crystal  symmetry  theory  bulk modulus [GPa]  expt.
Ti3WCoAl5  P4mm  PET-OMat-S (machine-learned potential)  133  -
TaPtSi  Cmcm, #63  PET-OMat-S (machine-learned potential)  209  -
Hg<sub>3</sub>STe<sub>2</sub>  P1, #1  MACE-MPA-0 (machine-learned potential)  14  -
Ti<sub>2</sub>TaW<sub>6</sub>  C2/m, #12  PET-OMat-S (machine-learned potential)  230  -
Nb3C2  P4/mbm  PBEsol  278  -
ZrTaSnS<sub>6</sub>  Cm, #8  r²SCAN+rVV10  37  -
alpha-CO  -  BEEF-vdW  5  CO (P63/mmc): bulk modulus 1.338 GPa (single crystal, 67.6 K, adiabatic)
Co<sub>3</sub>Cu<sub>2</sub>  R-3m, #166  MACE-MPA-0 (machine-learned potential)  164  -
AlB4N3As2  R3m  GFN1-xTB (tight binding)  185  -
Re<sub>2</sub>SiGe  P2<sub>1</sub>, #4  SevenNet-0 (machine-learned potential)  205  -
SnPtS<sub>2</sub>Te<sub>2</sub>  Imm2, #44  PET-OMAD-S (machine-learned potential)  33  -
BaLa<sub>5</sub>Se<sub>8</sub>  I-4, #82  r2SCAN  61  -
Nb<sub>8</sub>Co  I4/mmm, #139  MACE-MPA-0 (machine-learned potential)  189  -
NaBiHf<sub>2</sub>O<sub>6</sub>  C2/m, #12  PBEsol  48  -
La<sub>2</sub>Ni<sub>2</sub>SnSiP<sub>2</sub>  P4mm, #99  PBEsol  85  -
C4Cl4S3  P-1  rVV10  14  -